With DFT-PBEsol, we obtain for B3Al5As3Sb5 (R3m) an atomic volume of 23 Å^3/atom.
Calculations on FeIr2Co (Pmmn) with PET-OMat-S (machine-learned potential) yield an atomic volume of 13 Å^3/atom.
Calculations on W4TiNbCN5 (Pm) with r2SCAN+rVV10 yield an atomic volume of 10 Å^3/atom.
Calculations on LaBi (P4/mmm) with DFT-r2SCAN yield an atomic volume of 32 Å^3/atom.
Calculations on Cd5Mg2STe6 (Cm) with DFT-PBEsol yield an atomic volume of 32 Å^3/atom.
With HSE06+D3, we obtain for magnesium metagermanate (MgGeO3) (P21/m) (+3% uniaxial strain along [010]) an atomic volume of 12 Å^3/atom. In experiments on unstrained MgGeO3 (C2/c), the volume is 10.88 Å³/atom (293 K, diffraction).
Calculations on Cu2NaKS2 (Pmma) (Cm order with 57% unlike pairs) with DFT-r2SCAN yield an atomic volume of 20 Å^3/atom.
With DFT-r2SCAN, we obtain for Co3Rh (Imm2) an atomic volume of 12 Å^3/atom.